DFT results

In the lab, unstrained Co0.75Mn0.25 (alloy, Fm-3m) shows a saturation moment per atom of 0.5 μB (magnetisation).
Q: What does PBEsol give for Co3Mn (R-3m) (biaxially strained by -1.5% in the (0001) plane)?
A: The magnetic moment is 1.9 μ_B/atom.

Q: What does rev-vdW-DF2 give for MgBaNa2PNO8 (P3) (+2.4% strain applied along the [11-20] axis) (remark: doubtful)?
A: The harmonic average of the effective mass of holes over crystal directions is 3.402 mₑ.

Task: estimate the PBE0@PBE result for SnGa2Cd3O8 (Cm) (biaxially strained by +2% in the (100) plane).
Answer: theoretical band gap 2.5 eV

Q: What does PET-MAD-S 1.6 (machine-learned potential) give for Ba2BiNbO6 (P4/mmm) (at 16 GPa)?
A: The mean atomic volume is 14 A^3/atom.

Task: estimate the PBE+D3(BJ) result for Mo2WNbS8 (P-6m2) (at 1.5 GPa).
Answer: ΔV/V -2.571 %

Q: What does PBE give for Ga2CS (R3m)?
A: The mean atomic volume is 17 A^3/atom.

Q: What does PET-MAD-S 1.6 (machine-learned potential) give for Nb2SrBa3O9 (P-3m1) (applied [1-100]–[11-20] shear of +4.5%)?
A: The strain-induced change in total energy is 6.349 meV atom⁻¹ and the shear stress is 2.879 GPa.

Q: What does r2SCAN give for Hf2BiKSe6 (P4/mmm)?
A: The ρ_calc is 6.427 g/cc, the mean nearest-neighbor separation is 2.771 Å, the lattice parameter a is 5.248 Å, the unit cell dimension c is 10.12 Å and the average nearest-neighbor distance at the 2-coordinate Se site is 2.614 Å.

Q: What does SCAN give for Au3AsSe3 (R3c)?
A: The electron effective mass m* is 0.26 mₑ.

Q: What does PBE give for TiSnSr2O6 (Pmm2) (remark: doubtful: it includes the strain energy of another functional's geometry)?
A: The formation energy from the elements is -2.6 eV per atom.

Task: estimate the LDA result for WTa3S8 (Imm2) (remark: doubtful: it includes the strain energy of another functional's geometry).
Answer: formation energy from the elements -1.2 eV per atom

Experimentally, SiC (P3m1) has a volume of 10.34 Å³/atom (diffraction).
Task: estimate the PBEsol result for 15R-carborundum.
Answer: mean atomic volume 10 A^3/atom

Q: What does LDA give for Cd3S2Se (P-3m1)?
A: The mean atomic volume is 20 A^3/atom.

Task: estimate the LDA result for Zn2Hg2S3Se (P3m1).
Answer: mean atomic volume 23 A^3/atom

In experiments on Bi (R-3m), a = 4.546 Å (rhombohedral) and the density is 9.8 g/cm³ (A7, 293 K).
Q: What does PBE give for rhombohedral elemental bismuth?
A: The lattice parameter a is 4.582 Å, the unit cell dimension c is 12.16 Å, the ρ_calc is 9.416 g/cc and the mean nearest-neighbor separation is 3.108 Å.

Q: What does PET-MAD-S 1.6 (machine-learned potential) give for TaZrSi2 (P21/m)?
A: The mean atomic volume is 16 A^3/atom.

Q: What does GLLB-SC give for a sheet of PbTiBr6 (+3.2% uniaxial strain along a shortest lattice vector, other dimensions held)?
A: The harmonic average of the effective mass of holes over crystal directions is 1.402 mₑ.

Q: What does r2SCAN+rVV10 give for ZrHfN (Cmmm) (biaxially strained by -0.8% in the (100) plane)?
A: The theoretical band gap is 0.0 eV.

Task: estimate the PET-OMat-S (machine-learned potential) result for Ga2AlP3 (Cm).
Answer: formation energy from the elements -0.5 eV per atom

Q: What does PBE+U give for V3NiAg2O8 (R-3m)?
A: The mean atomic volume is 12 A^3/atom.

In the lab, Mg0.25Zn0.75O (alloy, P63mc) shows a band gap of 3.83 eV (film, optical absorption).
Q: What does PBEsol give for ordered Mg0.25Zn0.75O (Cm)?
A: The theoretical band gap is 1.3 eV.

Q: What does MACE-MPA-0 (machine-learned potential) give for KAlRu2O6 (Imm2) (+0.5% biaxial strain in the (001) plane)?
A: The mean atomic volume is 11 A^3/atom.

Q: What does PBE give for MgZnO2 (P4/mmm)?
A: The mean atomic volume is 10 A^3/atom.

Task: estimate the PBE result for WVS4 (P-6m2) (remark: doubtful: it includes the strain energy of another functional's geometry).
Answer: formation energy from the elements -0.9 eV per atom

Task: estimate the PBE result for CsCuCl3 (Pm-3m).
Answer: formation energy from the elements -1.1 eV per atom

Task: estimate the PBE result for Al5Ta (R-3c) (ε = +2.25% along [0001], all other strain components zero).
Answer: theoretical band gap 0.0 eV

Q: What does PET-OMat-S (machine-learned potential) give for Mo2WNb (Cmm2) (-3% strain applied along the [100] axis)?
A: The mean atomic volume is 16 A^3/atom.

Task: estimate the PET-OMAD-S (machine-learned potential) result for wurtzite lithium fluoride (P63mc) (biaxially strained by +2% in the (0001) plane).
Answer: strain-induced change in total energy 1.605 meV atom⁻¹ and mean biaxial stress (tension positive) 1.135 GPa

Q: What does LDA give for CoPt2Ni (Cmmm) (remark: not the ground state)?
A: The DOS within ~0.4 eV of E_F is 1.631 states/eV per atom and the maximum atom-resolved spin moment is 1.682 Bohr magnetons.

Q: What does mBJ give for ScPb2NbO6 (Pmm2) (-3% biaxial strain in the (010) plane, other dimensions held) (remark: doubtful)?
A: The electron effective mass m* is 1.05 mₑ.

Q: What does PBEsol give for SnGe5 (Imm2) (biaxially strained by +2.4% in the (100) plane)?
A: The longest Ge–neighbour distance in the first coordination sphere is 2.686 Å and the strain along the (100) plane normal is -1.196 %.

Task: estimate the BLYP result for MoHfN2 (P-6m2) (biaxially strained by -0.75% in the (0001) plane).
Answer: theoretical band gap 0.0 eV